Simulation summary

We ran SevenNet-0 (machine-learned potential) on orthorhombic ordered In<sub>0.25</sub>Ga<sub>0.75</sub>Sb<sub>0.5</sub>As<sub>0.5</sub> in Amm2, orthorhombic (remark: without LO-TO splitting) and found that its highest phonon wavenumber at q = 0 (without LO–TO splitting) is 196 cm-1.

We ran PBEsol on rhombohedral CsNa<sub>2</sub>BiBr<sub>6</sub> in R3, rhombohedral (remark: without LO-TO splitting) and found that its highest phonon wavenumber at q = 0 (without LO–TO splitting) is 167 cm-1.

We ran PBEsol on η-Ti3N2 in R-3m (at 5 GPa) (remark: without LO-TO splitting) and found that its highest phonon wavenumber at q = 0 (without LO–TO splitting) is 578 cm-1.

We ran PBEsol on tetragonal ordered LaCoGe<sub>0.5</sub>Si<sub>0.5</sub> in P4mm, tetragonal (remark: without LO-TO splitting) and found that its highest phonon wavenumber at q = 0 (without LO–TO splitting) is 347 cm-1.

We ran PBEsol on monoclinic ScNbO<sub>4</sub> in C2/m, monoclinic (biaxially strained by +0.8% in the (001) plane) (remark: without LO-TO splitting) and found that its highest phonon wavenumber at q = 0 (without LO–TO splitting) is 847 cm-1.

We ran EAM (force field) on trigonal WTaAl<sub>10</sub> in P312, trigonal (remark: without LO-TO splitting) and found that its highest phonon wavenumber at q = 0 (without LO–TO splitting) is 285 cm-1.

We ran PBEsol on monoclinic HgTlGaSnBr<sub>4</sub> in Cm, monoclinic (remark: without LO-TO splitting) and found that its highest phonon wavenumber at q = 0 (without LO–TO splitting) is 132 cm-1.

We ran HISS on monoclinic ordered Mg<sub>0.25</sub>Zn<sub>0.75</sub>S<sub>0.5</sub>Te<sub>0.5</sub> in C2, monoclinic (+1.6% axial strain in the [100] direction) (remark: without LO-TO splitting) and found that its highest phonon wavenumber at q = 0 (without LO–TO splitting) is 351 cm-1.

We ran r²SCAN on stannite Cu<sub>2</sub>ZnSnSe<sub>4</sub> (biaxially strained by +2% in the (110) plane, cell otherwise fixed) (remark: without LO-TO splitting) and found that its highest phonon wavenumber at q = 0 (without LO–TO splitting) is 217 cm-1. Experiment gives unstrained Cu2ZnSnSe4 (I-4) a highest zone-centre phonon of 236 cm⁻¹ (powder, Raman).

We ran MACE-MPA-0 (machine-learned potential) on orthorhombic LaAg<sub>4</sub>Zn in Cmmm, orthorhombic (remark: without LO-TO splitting) and found that its highest phonon wavenumber at q = 0 (without LO–TO splitting) is 175 cm-1.

We ran HSE06 on rhombohedral Cu<sub>5</sub>Ge in R32, rhombohedral (biaxially strained by +1.6% in the (0001) plane) (remark: without LO-TO splitting) and found that its highest phonon wavenumber at q = 0 (without LO–TO splitting) is 226 cm-1.

When rhombohedral Ag<sub>2</sub>TlBiCl<sub>6</sub> in R3, rhombohedral (biaxially strained by +1% in the (0001) plane) is calculated with PBEsol (remark: without LO-TO splitting), the highest phonon wavenumber at q = 0 (without LO–TO splitting) is 249 cm-1.

We ran PBEsol on Zr2TiSn in P4/mmm (remark: without LO-TO splitting) and found that its highest phonon wavenumber at q = 0 (without LO–TO splitting) is 223 cm-1.

When monoclinic Sn<sub>2</sub>TiS<sub>5</sub>Se in Cm, monoclinic is calculated with r2SCAN+rVV10 (remark: without LO-TO splitting), the highest phonon wavenumber at q = 0 (without LO–TO splitting) is 352 cm-1.

When tetragonal Sc<sub>3</sub>Pt<sub>2</sub>In in P4/mmm, tetragonal is calculated with PBEsol (remark: without LO-TO splitting), the highest phonon wavenumber at q = 0 (without LO–TO splitting) is 279 cm-1.

When tetragonal YNi<sub>2</sub>Si<sub>2</sub> in I4/mmm, tetragonal (biaxially strained by -2% in the (110) plane) is calculated with PET-OMAD-S (machine-learned potential) (remark: without LO-TO splitting), the highest phonon wavenumber at q = 0 (without LO–TO splitting) is 438 cm-1.

When rhombohedral Ba<sub>3</sub>Mg<sub>3</sub>Sb<sub>2</sub>AsH<sub>3</sub> in R3, rhombohedral is calculated with PBEsol (remark: without LO-TO splitting), the highest phonon wavenumber at q = 0 (without LO–TO splitting) is 942 cm-1.

When monoclinic Ga<sub>2</sub>Se<sub>2</sub>S in Cm, monoclinic (biaxially strained by -1.5% in the (100) plane) is calculated with rVV10 (remark: without LO-TO splitting), the highest phonon wavenumber at q = 0 (without LO–TO splitting) is 327 cm-1.

We ran r²SCAN on Cd2HfO4 in C2/m (remark: without LO-TO splitting) and found that its highest phonon wavenumber at q = 0 (without LO–TO splitting) is 680 cm-1.

We ran PET-OMAD-S (machine-learned potential) on trigonal InGa<sub>5</sub>Bi<sub>6</sub> in P3m1, trigonal (biaxially strained by -3% in the (0001) plane, cell otherwise fixed) (remark: without LO-TO splitting) and found that its highest phonon wavenumber at q = 0 (without LO–TO splitting) is 188 cm-1.

We ran HSE06 on orthorhombic Ca<sub>2</sub>CuO<sub>3</sub> in Immm, orthorhombic (uniaxial [001] strain of +1.5%, laterally clamped) (remark: without LO-TO splitting) and found that its highest phonon wavenumber at q = 0 (without LO–TO splitting) is 647 cm-1. As measured, unstrained Ca2CuO3 (Immm) has a highest zone-centre phonon of 670 cm⁻¹ (powder, FTIR transmission).

When cubic Rb<sub>2</sub>CaMgF<sub>6</sub> in Fm-3m, cubic (at 1.5 GPa) is calculated with PBEsol (remark: without LO-TO splitting), the highest phonon wavenumber at q = 0 (without LO–TO splitting) is 490 cm-1.

When tetragonal ordered Cd<sub>0.8</sub>Hg<sub>0.2</sub>Se<sub>0.2</sub>Te<sub>0.8</sub> in I-4, tetragonal (uniaxial [110] strain of +2.4%, laterally clamped) is calculated with Stillinger-Weber (force field) (remark: without LO-TO splitting), the highest phonon wavenumber at q = 0 (without LO–TO splitting) is 225 cm-1.

When rhombohedral InCrO<sub>2</sub> in R-3m, rhombohedral (biaxially strained by +1.5% in the (11-20) plane) is calculated with PBEsol (remark: without LO-TO splitting), the highest phonon wavenumber at q = 0 (without LO–TO splitting) is 493 cm-1.

When tetragonal Ag<sub>2</sub>HgGeSe<sub>4</sub> in I-4, tetragonal is calculated with PBEsol (remark: without LO-TO splitting), the highest phonon wavenumber at q = 0 (without LO–TO splitting) is 246 cm-1.

We ran PET-MAD-S 1.6 (machine-learned potential) on Ca6Se3O2 in C2/m (+0.5% biaxial strain in the (001) plane) (remark: without LO-TO splitting) and found that its highest phonon wavenumber at q = 0 (without LO–TO splitting) is 307 cm-1.

When rhombohedral Mg<sub>6</sub>ZnSe<sub>3</sub>Te<sub>4</sub> in R3m, rhombohedral is calculated with PET-MAD-S 1.6 (machine-learned potential) (remark: without LO-TO splitting), the highest phonon wavenumber at q = 0 (without LO–TO splitting) is 321 cm-1.

When Mg5STe4 in I-4 is calculated with SG4 (remark: without LO-TO splitting), the highest phonon wavenumber at q = 0 (without LO–TO splitting) is 313 cm-1.

When MgGeO<sub>3</sub> ilmenite (-1% axial strain in the [0001] direction) is calculated with r²SCAN (remark: without LO-TO splitting), the highest phonon wavenumber at q = 0 (without LO–TO splitting) is 719 cm-1. In the lab, unstrained MgGeO3 (R-3) shows a highest zone-centre phonon of 719 cm⁻¹ (powder, 293 K, Raman spectroscopy).

When Ga5P2As3 in C2 (on the lattice of In5P2As3) is calculated with GFN1-xTB (tight binding) (remark: without LO-TO splitting), the highest phonon wavenumber at q = 0 (without LO–TO splitting) is 244 cm-1.

We ran HSE06 on tetragonal Ti<sub>2</sub>AlSn in I-4m2, tetragonal (remark: without LO-TO splitting) and found that its highest phonon wavenumber at q = 0 (without LO–TO splitting) is 322 cm-1.

We ran SG4 on orthorhombic Hf<sub>2</sub>AlSi<sub>2</sub> in Immm, orthorhombic (remark: without LO-TO splitting) and found that its highest phonon wavenumber at q = 0 (without LO–TO splitting) is 457 cm-1.